Computed values

When TiRh (P4/mmm) ((001) in-plane biaxial strain of +2.4%) is calculated with r²SCAN, the mean atomic volume is 14.9 Å3/atom. When unstrained TiRh (P4/mmm) is measured, the volume is 14.95 Å³/atom (diffraction). We ran PET-MAD-S 1.6 (machine-learned potential) on CaZnSeTe (R3m) (at 6 gigapascals) and found that its mean atomic volume is 22.8 Å3/atom. When NbMoSe4 (Cm) (ε_[100] = -1.5%, uniaxial) is calculated with r2SCAN+D3(BJ), the mean atomic volume is 20.7 Å3/atom. When PtHgO2 (P21/c) (ε_[010] = +2%, uniaxial) is calculated with SevenNet-0 (machine-learned potential) (remark: doubtful: it relaxed to a cell whose proportions differ from the given one's by over 8%), the mean atomic volume is 15.6 Å3/atom. When Al2PAs (P-4m2) is calculated with PBE, the mean atomic volume is 22.2 Å3/atom. When CuSbTe2 (R-3m) is calculated with PBEsol, the mean atomic volume is 24.6 Å3/atom. We ran MACE-MPA-0 (machine-learned potential) on Sc4InGaN6 (Pm) and found that its mean atomic volume is 11.4 Å3/atom. We ran PBE on K3RbSeTe4 (Imm2) and found that its mean atomic volume is 43.4 Å3/atom. We ran PBE on PdNiSi2 (P21/m) and found that its mean atomic volume is 13.7 Å3/atom. When CdZn4S3Se2 (R3m) is calculated with PBEsol, the mean atomic volume is 21.5 Å3/atom. We ran PBE on TmCoGe (Pnma) and found that its mean atomic volume is 17.0 Å3/atom. When BaB6 (Pm-3m) ((111) in-plane biaxial strain of +3%) is calculated with revPBE+D3(BJ), the mean atomic volume is 11.4 Å3/atom. Experiment gives unstrained BaB6 (Pm-3m) a volume of 11.11 Å³/atom (diffraction). We ran GFN1-xTB (tight binding) on GaN (ε_[11-20] = +0.5%, uniaxial) and found that its mean atomic volume is 13.0 Å3/atom. In the lab, unstrained GaN (P63mc) shows a volume of 11.52 Å³/atom (diffraction). We ran PBE on CdZnS2 (P-4m2) (-3% biaxial strain in the (001) plane) and found that its mean atomic volume is 22.4 Å3/atom. We ran r²SCAN on MoZrS4 (Cmmm) (at 2 gigapascals) and found that its mean atomic volume is 20.6 Å3/atom. When α-PbO2-type TiO2 ((100) in-plane biaxial strain of +2%) is calculated with PET-MAD-S 1.6 (machine-learned potential), the mean atomic volume is 10.4 Å3/atom. In experiments on unstrained TiO2 (P42/mnm), the volume is 10.39 Å³/atom (300 K, diffraction).